Calculated properties

RbYTe₂ (space group P6₃/mmc, No. 194)
functional: PBEsol
frequency of the lowest Γ-point optical mode (negative values denote imaginary frequencies): 29.76 cm^-1

InGaN₂ (space group Pmn2₁, No. 31), (001) plane strained biaxially by +1%
functional: PBE0@PBE
calculated E_gap: 1.91 eV
experimental value: In0.5Ga0.5N (alloy, wurtzite, P63mc): band gap 1.75 eV (film, 295 K, optical absorption)

TiSnO₄ (space group Cmmm, No. 65)
functional: PBEsol
Hill-averaged shear modulus G_H: 99.37 GPa
Hill Young's modulus E_H: 257.3 GPa

InGaP2 (space group P3m1)
functional: PBEsol
unit cell dimension a: 3.988 angstrom
unit-cell parameter c: 13.20 angstrom
mass per unit volume: 4.503 g/cm3
average nearest-neighbor distance: 2.420 angstrom
d_min(P–first shell): 2.357 angstrom
longest P bond length in the first coordination shell: 2.547 angstrom

In₂PAs (space group P-4m2, No. 115), +2.25% biaxial strain in (001), no Poisson relaxation
functional: LDA
frequency of the lowest Γ-point optical mode (negative values denote imaginary frequencies): 60.87 cm^-1

InSbTe2Se, sheet, on the lattice of BiSbTe2Se
functional: HSE06
calculated E_gap: 0.81 eV

FeNiO2 (space group P4/mmm)
functional: MACE-MPA-0 (machine-learned potential)
remark: without LO-TO splitting
highest phonon wavenumber at q = 0 (without LO–TO splitting): 429 cm^-1

Al₄P₃As (space group Amm2, No. 38)
functional: PET-OMAD-S+D3(BJ) (machine-learned potential)
bulk modulus: 83 GPa

Co₄HfZrSi₄ (space group Cmmm, No. 65)
functional: PET-OMat-S (machine-learned potential)
E_f: -0.78 eV atom⁻¹

LiWO₂ (space group R-3m, No. 166)
functional: LDA
D(E_F): 0.191 states/eV per atom

HfZrO4 (space group Pmmm)
functional: LDA
remark: doubtful: it includes the strain energy of another functional's geometry
E_f: -3.90 eV atom⁻¹

TaRu₃ (space group Pm-3m, No. 221)
functional: PBE
E_f: -0.18 eV atom⁻¹

KAgVF₆ (space group F-43m, No. 216)
functional: PET-OMat-S (machine-learned potential)
polycrystalline P-wave velocity: 3.944 km/s
v_t (polycrystal): 1.810 km/s
Θ_D (elastic): 232.2 K

InGaB₂N₄ (space group I-4, No. 82), at a pressure of 10 GPa
functional: PBEsol
unit cell dimension a: 4.266 angstrom
unit-cell parameter c: 7.534 angstrom
mass per unit volume: 6.350 g/cm3
average nearest-neighbor distance: 1.690 angstrom
mean bond length between the B site and its 4 nearest neighbours: 1.586 angstrom

alpha-Co (space group P6₃/mmc, No. 194), (0001) plane strained biaxially by +2.4%
functional: EAM (force field)
V/N: 11.5 Å³ per atom
experimental value: unstrained Co (P63/mmc): volume 11.07 Å³/atom (diffraction)

NbWAsP3 (space group Cm)
functional: rev-vdW-DF2
V/N: 16.1 Å³ per atom